DFT results

WPd2Ag (space group P4/mmm), +0.75% biaxial strain in the (001) plane by hybrid DFT (HSE06) (remark: without LO-TO splitting) -> maximum zone-center phonon frequency (no LO-TO splitting) 213 cm-1
LiAlS2 (space group P-4m2) by GAM -> lowest zone-centre optic mode frequency (negative when imaginary) 150.4 cm-1, mean high-frequency relative permittivity 3.961, direction-averaged n(0) 1.990, birefringence Δn (ne − no) -0.093
Ge1 Mg4 S2 Te3 (space group Cm, No. 8), at the lattice parameters of Mg4GeSe3S2 by DFT (r2SCAN) (remark: without LO-TO splitting) -> maximum zone-center phonon frequency (no LO-TO splitting) 352 cm-1
Br2 Cl1 I1 (space group C2/m, No. 12) by rVV10 -> density ρ 4.115 g cm⁻³, average nearest-neighbor distance 2.592 Å, unit cell dimension a 17.58 Å, lattice parameter b 6.777 Å, unit-cell edge length c 4.503 Å, β angle of the conventional unit cell 104.2 degrees
ordered Sn0.375Ge0.625 (space group I-42m, No. 121) by HISS -> calculated band gap Eg 0.00 eV
Hf1 P2 Ru2 (space group I4/mmm, No. 139) by DFT (PBEsol) -> V/N 14.3 Å³/atom
AuCuHgSiS4 (space group I-4) by PET-OMAD-S (machine-learned potential) -> formation energy -0.32 eV atom⁻¹
ordered Cd0.2Hg0.8S0.4Se0.6 (space group R3m, No. 160) by r²SCAN50 -> V/N 27.0 Å³/atom
ordered Ga0.5Al1.5NAs (space group P3m1, No. 156), at the lattice parameters of GaAl3N2P2 by DFT (r2SCAN) -> average nearest-neighbor distance 2.062 Å, ⟨dNN⟩ (As site, 4-fold coordination) 2.316 Å
4H-ZnS, under biaxial strain of +1.2% in the (0001) plane by GLLB-SC -> calculated band gap Eg 3.66 eV; vs experiment: unstrained ZnS (4H, P63mc): band gap = 3.85 eV
C2 Cd1 S1 Sc4 (space group P-6m2, No. 187) by DFT (r2SCAN) -> V/N 17.1 Å³/atom
RbScHgBr6 (space group P312) by DFT (r2SCAN) (remark: without LO-TO splitting) -> maximum zone-center phonon frequency (no LO-TO splitting) 242 cm-1
alpha-AuTi3 by MS-B86bl -> average DOS within approximately ±0.2 eV of the Fermi level 1.501 states/eV per atom, average Fermi velocity 1.897 10⁵ m/s
Co2 La1 Sb2 (space group Fmmm, No. 69) by DFT (r2SCAN) -> magnetic moment per atom 0.39 μ_B/atom
BeZnGe2As4 (space group I-4) by DFT (PBEsol) -> elastic stiffness coefficient c13 49.77 GPa, elastic stiffness coefficient c33 117.2 GPa, elastic stiffness coefficient c44 58.30 GPa, ν_VRH 0.235, longitudinal wave speed cL in a polycrystal 5.089 km/s, transverse sound velocity vt of the polycrystalline aggregate 2.994 km/s
Co2 Ge2 Zr1 (space group I4/mmm, No. 139), under biaxial strain of +1.6% in the (110) plane by HSE03 -> V/N 14.6 Å³/atom
Al3 As2 In4 Sb5 (space group R3m, No. 160), +1% axial strain in the [0001] direction by DFT (r2SCAN) -> lowest zone-centre optic mode frequency (negative when imaginary) 24.22 cm-1
Ge1 Sb2 Sc2 Te7 (space group P-3m1, No. 164) by DFT (LDA) -> calculated minimum direct band gap 0.561 eV
Hf2 In3 Mg6 Zr1 (space group C2/m, No. 12) by DFT (PBEsol) -> V/N 20.7 Å³/atom
InB2As3 (space group I-4m2) by hybrid DFT (HSE06) -> calculated band gap Eg 0.70 eV
N1 Nb2 Ta1 (space group C2/m, No. 12) by DFT (r2SCAN) -> density ρ 10.63 g cm⁻³, average nearest-neighbor distance 2.133 Å, unit cell dimension a 8.788 Å, lattice parameter b 4.546 Å, unit-cell edge length c 3.016 Å, β angle of the conventional unit cell 99.13 degrees
ordered Cd0.5Hg0.5S0.5Te0.5 (space group Pmm2, No. 25), under biaxial strain of +1.6% in the (001) plane by DFT (r2SCAN) (remark: doubtful: the gap is so narrow that the bands may be crossed or inverted) -> calculated minimum direct band gap 0.123 eV
ordered Cs0.25Rb0.75CaAs0.5Sb0.5 (space group I4mm, No. 107) by DFT (r2SCAN) -> ε(0) 11.2
Au1 In1 Sn1 (space group P4/nmm, No. 129) by r²SCAN+SOC -> average DOS within approximately ±0.2 eV of the Fermi level 0.333 states/eV per atom
Co2 Ga1 Y3 (space group P4/mmm, No. 123), (001) plane strained biaxially by -2.25%, remaining dimensions unchanged by DFT (r2SCAN) (remark: doubtful) -> magnetic moment per atom 0.22 μ_B/atom
C40 NbSi2 by r²SCAN+rVV10 -> average DOS within approximately ±0.2 eV of the Fermi level 0.352 states/eV per atom
Ge2 Si2 Ti3 W1 (space group Pmmm, No. 47) by hybrid DFT (HSE06) -> calculated band gap Eg 0.00 eV
inverse spinel Fe3O4, -3% axial strain in the [001] direction by r²SCAN+rVV10 -> V/N 10.6 Å³/atom; vs experiment: unstrained Fe3O4 (Fd-3m): volume = 10.57 Å³/atom (diffraction)
Co1 Mn2 Sn1 (space group F-43m, No. 216), (111) plane strained biaxially by +2%, remaining dimensions unchanged by DFT (r2SCAN) (remark: doubtful: a reported test of magnetic order or of stability may not show what is said of it) -> magnetic moment per atom 2.25 μ_B/atom; vs experiment: unstrained Co1 Mn2 Sn1 (F-43m): saturation moment per atom = 0.745 μB (polycrystal, 5 K, SQUID)
Ge1 Mg1 Se2 (space group R-3m, No. 166) by DFT (PBEsol) -> V/N 21.2 Å³/atom
rhombohedral Bi2Te3 (space group R-3m), at 6 GPa by r²SCAN+D3(BJ) -> ΔV/V0 -11.97 %
Ba3Hf2PbO9 (space group P-3m1) by PBEsol0 -> lowest zone-centre optic mode frequency (negative when imaginary) 85.06 cm-1